Within HSE06, Y substituting for K in K2HfTaO6 [Fm-3m] (1 in 8) is found to have a N(E) within ~0.4 eV of EF of 0.261 states/eV per atom.

Within PBEsol, Ti3MoCo2Ge3 [Amm2, no. 38] is found to have a N(E) within ~0.4 eV of EF of 0.614 states/eV per atom.

An antimony-for-arsenic substitution (site 2 of 2) in Y4SiAs2Se [I-4m2, no. 119] (substituted fraction x = 1/8) was studied in mBEEF (remark: doubtful: it includes the strain energy of another functional's geometry), where its ΔE_sub equals 1.22 eV.

Within HSE06, Co4Pt5Zn [P4/mmm, no. 123] (remark: doubtful: the cells may be in different spin or electronic states, so their differences needn't come from the stated change) is found to have a N(E) within ~0.2 eV of EF of 0.365 states/eV per atom, a spin polarisation near the Fermi level of -40.09 % and a maximum site-projected spin moment of 2.411 Bohr magnetons.

Within HSEsol, the (0 1 0) surface plane of BeZnSe2 [Pmn2_1, no. 31] (d_slab = 7.6 Å) is found to have a computed minimum vertical band gap of 3.525 eV.

Within r2SCAN, a gold-for-cobalt substitution (site 1 of 6) in Co11Cu3 [P-6m2, no. 187] (Au doping level: 3.03%) is found to have a N(E) within ~0.4 eV of EF of 0.699 states/eV per atom, a spin polarisation near the Fermi level of -61.91 %, a total spin magnetic moment of the cell of 55.49 Bohr magnetons and a maximum site-projected spin moment of 1.885 Bohr magnetons.

A neutral platinum-on-iridium antisite defect in Y2IrPt3Al4 [P-4m2, no. 115] (40-atom cell, μi = μi(pure element)) was studied in PET-OMAD-S (machine-learned potential), where its energy of formation equals -0.49 eV.

Within HSE06, the (10-11) surface plane of A-type Y2O3 [P-3m1, no. 164] (d_slab = 11.1 Å) is found to have an EA of 1.30 eV. As measured, Y2O3 (Ia-3) has an electron affinity of 1.84 eV.

Within rVV10, a neutral bromine-on-sulfur antisite defect in LuSBr [Pmmn, no. 59] (24-atom cell, μi = μi(pure element)) is found to have an energy of formation of 1.57 eV.

The (11-20) surface plane of MgSnF6 [R-3, no. 148] (d_slab = 13.3 Å) was studied in HSE06, where its computed minimum vertical band gap equals 7.146 eV.

Within HSE06, the (1 0 1) surface plane of Ti5InBi2 [I4/mcm, no. 140] (d_slab = 12.0 Å) (remark: doubtful: it includes the strain energy of another functional's geometry) is found to have a surface energy γ of 1.27 J m-2.

A titanium-for-lanthanum substitution in monazite-type LaVO4 (substituted fraction x = 1/4) was studied in B1WC, where its computed largest energy gap near the Fermi level equals 3.046 eV, its computed ε(lowest unoccupied) − ε(highest occupied) equals 1.115 eV, its total spin magnetic moment of the cell equals 1 Bohr magnetons and its maximum site-projected spin moment equals 0.676 Bohr magnetons. Measurements on undoped LaVO4 (monoclinic monazite, P21/c) find a band gap of 3.5 eV (powder).

Within r2SCAN, a sheet of 2H-CdI2 [P-3m1] (1 layer) is found to have an EA of 3.72 eV.

The (1 0 0) surface plane of Pb3Sn2S4Se [I4mm, no. 107] (d_slab = 4.2 Å) was studied in HSE06, where its surface energy γ equals 0.11 J m-2.

The (110) surface of Sr3PbTe4 [P4/mmm] (13.1 Å film) was studied in vdW-DF2 (remark: doubtful: it includes the strain energy of another functional's geometry), where its surface energy γ equals 0.32 J m-2.

Within AM05, Sn2Ge3 [Cm, no. 8] is found to have a N(E) within ~0.4 eV of EF of 0.102 states/eV per atom.